Computed values

NaSnP [P3m1]
functional: r²SCAN+rVV10
formation energy: -0.4 eV/atom

KBa23Co7O36(NO4) [C2, monoclinic]
functional: r²SCAN+U
volume: 17 Å³/atom

CaAs2O6 [P-31m], neutral O vacancy, O-rich
functional: DFT-r2SCAN
formation energy: 4.2 eV

MoTe2 [P2_1/m, monoclinic]
functional: r²SCAN+rVV10
volume: 26 Å³/atom
expt.: MoTe2 (P63/mmc): volume 24.96 Å³/atom (diffraction)